Calculated properties

CuPt-ordered In₂AsSb, silicon substituting for antimony, site fraction 1/7; DFT-PBEsol; lattice constant a 4.415 Å; lattice constant c 21.88 Å; mean distance from the doped site to its 4 nearest neighbours 2.566 Å; change in volume per atom -2.006 %
cubic NaTaO₃; DFT (LDA); volume 11.9 Å³ per atom; vs experiment: volume = 12.15 Å³/atom (diffraction)
orthorhombic Ge₃Si₃N₈ (Imm2), oxygen substituting for nitrogen (site 4 of 4), site fraction 1/16; DFT-PBE; substitution energy -0.79 eV
(100) tetragonal YTaGa₆ surface (I4mm), 4.0 Å thick layer; DFT-PBE (remark: doubtful: the cells may differ in a second way, such as a distortion that only some of them made, so their differences needn't come from the stated change); density of states within about 0.2 eV of the Fermi level 0.562 states/eV per atom
monoclinic LaY₅Ta₂O₁₄ (C2/m); DFT-PBEsol (remark: doubtful: the cell and its end members may not have kept one structure); energy of mixing from La3TaO7 and Y3TaO7 in the Cmcm structure -17.84 meV/atom
(110) cubic BN surface (F-43m), 5.1 Å thick layer; DFT (LDA) (remark: doubtful: it includes the strain energy of another functional's geometry); surface energy 3.32 J/m²
trigonal Al₂Cu (P-3m1), gallium substituting for aluminum, +2% biaxial strain in the (0001) plane (cubic {111}), 1 in 18 substituted; DFT (LDA) (remark: doubtful: it includes the strain energy of another functional's geometry); substitution energy 0.12 eV
WMoSe2Te2 (P-6m2), neutral Se-on-W antisite, 24-atom cell; rev-vdW-DF2 (remark: doubtful); net spin moment of the cell 0.285 μB; largest spin moment on one atom 0.118 μB
Si₃N₄, (0001) slab, ca. 7 Å thick, outermost nitrogen exchanged for arsenic; HSE06@PBE; calculated band gap 2.01 eV
alpha-cristobalite SiO2 (P43212), (100) surface, 10.1 Å film; r2SCAN+D3(BJ) (remark: doubtful: it includes the strain energy of another functional's geometry); surface energy 2.24 J/m²; vs experiment: SiO2 (phase not stated): mean surface energy = 0.287 J/m² (surface free energy in vacuo)
Ga3P2As (I-4m2), (100) surface, 5.8 Å film; DFT-PBEsol; surface energy 0.86 J/m²
(11-20) trigonal YScAlN₃ surface (P3m1), 9.5 Å thick layer; hybrid DFT (HSE06); calculated smallest direct gap 2.128 eV
(100) tetragonal YRu₂P₂ surface (I4/mmm), 6.0 Å thick layer; DFT-PBEsol; surface energy 2.16 J/m²
CuAu-type InGaAs₂, silicon substituting for gallium, site fraction 1/8; DFT (r2SCAN) (remark: doubtful); substitution energy 1.60 eV
Ta5NbN6 (P-62m), (10-10) surface, 4.5 Å film; DFT-PBEsol; mean distance to the nearest neighbour 1.998 Å; distance between the film's outermost nuclei 3.437 Å; shortest distance between two atoms 1.982 Å
(110) orthorhombic CuSn₄ surface (Ccce), 8.3 Å thick layer; DFT-PBE; calculated band gap 0.00 eV